[DFT-r2SCAN] In3PAs2 [Imm2]: volume per atom = 27.5 Å^3/atom
[PET-OMat-S (machine-learned potential)] rock salt silicon carbide [No. 225], [111] axis strained uniaxially by +2.4%: volume per atom = 8.6 Å^3/atom; vs observed: unstrained SiC (R3m): volume = 10.33 Å³/atom (diffraction)